First-principles data

Ga2Al3Sb5 (space group C2, monoclinic) / PBE+D3 / calculated E_g (direct) 0.933 eV
Na2MnCoAs2 (space group P-4m2), -1.6% biaxial strain in the (110) plane / MACE-MPA-0 (machine-learned potential) / E_strain 2.210 meV atom⁻¹ / average in-plane stress (σ_xx + σ_yy)/2 (tensile > 0) -1.266 GPa
Ge5SiP6, sheet, +1.2% biaxial strain in its plane / PET-OMAD-S (machine-learned potential) / E_strain 2.575 meV atom⁻¹ / average in-plane stress (tensile positive) 1.030 N/m
Ni3Cu2Al5 (space group P4/mmm, tetragonal), -1.5% uniaxial strain parallel to [110] / PBEsol / σ_uniaxial (tensile > 0) -2.978 GPa
CuInBr4 (space group R-3m, rhombohedral) / MACE-MPA-0 (machine-learned potential) / ΔE_f -0.6 eV per atom
Co2AgAl2 (space group R-3m, rhombohedral) / PET-OMat-S (machine-learned potential) / elastic stiffness constant C44 47.24 GPa / Poisson's ratio (Hill) 0.328 / polycrystalline longitudinal sound velocity 5.298 km s⁻¹ / aggregate shear-wave velocity V_S 2.679 km s⁻¹ / Debye characteristic temperature from elastic data 372.1 K
Ga2AlSb3 (space group Imm2, orthorhombic) / PBEsol / Hill-averaged shear modulus G_H 30.83 GPa / isotropic Young's modulus in the Voigt–Reuss–Hill (VRH) scheme 77.42 GPa
ScBi2GaO6 (space group R-3, rhombohedral) / PBEsol / Debye characteristic temperature from elastic data 402.1 K
cubic perovskite calcium titanium trioxide / PBE / average volume per atom 12 Å^3/atom; vs experiment: CaTiO3 (Pnma): volume 11.18 Å³/atom (diffraction)
Ba3ZrHf2O9 (space group Cmmm, orthorhombic) / PBE / mass density 7.477 g/cm^3 / mean distance to the closest neighbouring atom 2.270 Å / lattice parameter a 5.947 Å / cell parameter along the b axis 17.84 Å / c-axis lattice parameter 4.204 Å / average distance from the Hf site to its 6 nearest neighbors 2.098 Å
ScLuO3 (space group R-3c, rhombohedral) / r2SCAN / minimum optical phonon frequency ω_min at the Γ point (imaginary modes negative) -252.9 1/cm
TaInS2 (space group P63/mmc) / PBEsol / mean density of states in a window of roughly ±0.2 eV centred on E_F 0.346 states/eV per atom